Computed values

Crystal	Symmetry	Functional	Result	measured
KAcO2	P63/mmc	DFT-r2SCAN	calculated least direct gap 4.05 eV	-
ordered Hf₀.₅Zr₀.₅Tc₂	No. 216	DFT-r2SCAN	volume 16.9 Å³/atom	-
PbI₂ (lead iodide)	No. 62	DFT-r2SCAN	electronic permittivity 6.70	PbI2 (2H, P-3m1): electronic permittivity = 6.1 (in the basal plane)
VSeS3	P-1	r2SCAN+rVV10	volume 21.3 Å³/atom	-
LiGeTaO₅	No. 9	G₀W₀@r2SCAN (with r2SCAN's spin-orbit coupling added)	calculated least direct gap by G0W0 with spin-orbit coupling 6.25 eV; calculated excess of the least direct gap over the band gap by G0W0 with spin-orbit coupling 0.00 eV	-
trigonal bismuth phosphate	-	DFT-r2SCAN	electronic permittivity 3.41; lowest optical vibration at Γ 68 cm⁻¹; highest vibration at Γ, with the longitudinal shift 1136 cm⁻¹	-
TlCl (thallium chloride)	No. 225	DFT-r2SCAN	static permittivity 18.6	TlCl (Pm-3m): static permittivity = 32.7 (293 K)
SnIBr (tin(II) bromide iodide)	No. 62	DFT-HSE06	calculated band gap 2.95 eV	-
TlI₃ (thallium triiodide)	No. 62	r2SCAN+rVV10	volume 39.4 Å³/atom	-
Zn₂P₂Se₆ (zinc phosphorus triselenide)	No. 162	vdW-DF3-opt2	volume 22.7 Å³/atom	-
ThAlGeSi	No. 63	PBEsol, fully quasi-harmonic	mean linear thermal expansion at 300 K in the full quasi-harmonic approximation by PBEsol 16.5 10⁻⁶/K	-
YSn₂	No. 65	DFT-r2SCAN	density 6.85 g/cm³; energy above competing phases 25 meV/atom; cohesive energy 4.16 eV/atom; states at Fermi level 0.36 per eV per atom	-